DFT results

YAlSi (space group P-6m2) by GAM (remark: doubtful: it relaxed to a cell whose proportions differ from the given one's by over 8%) -> cell volume per atom 18.2 Å³ per atom [measured: YAlSi (Cmcm): volume 19.57 Å³/atom (diffraction)]
BeAl2Te3Se (space group P1), -1.5% uniaxial strain along [100] by PET-MAD-S 1.6 (machine-learned potential) -> cell volume per atom 27.3 Å³ per atom
CsTe (space group Pbam) by DFT-PBEsol -> cell volume per atom 42.7 Å³ per atom
ordered Hf0.75Ti0.25O2 (space group I-42m) by PET-OMAD-S (machine-learned potential) -> cell volume per atom 10.7 Å³ per atom
LiHg2TlTe2Se2 (space group C2) by MACE-MPA-0 (machine-learned potential) -> cell volume per atom 32.6 Å³ per atom
Cu6SnSb (space group Fm-3m) by PET-OMat-S (machine-learned potential) -> cell volume per atom 14.7 Å³ per atom
Nb4CN (space group Cmmm) by DFT (r2SCAN) -> cell volume per atom 14.0 Å³ per atom
TaAsO5 (space group P4/nmm) by MACE-MPA-0 (machine-learned potential) -> cell volume per atom 13.4 Å³ per atom
AgCu5 (space group P4/mmm) by SCAN+rVV10 -> cell volume per atom 12.2 Å³ per atom
HfNb2N (space group P4/nmm) by r2SCAN+SOC -> cell volume per atom 15.1 Å³ per atom
ZrVC (space group P2_1/m) by DFT-PBEsol -> cell volume per atom 13.8 Å³ per atom
Sb4Se3 (space group R-3m), +1% uniaxial strain along [1-100] by HSE06+D3(BJ) -> cell volume per atom 26.5 Å³ per atom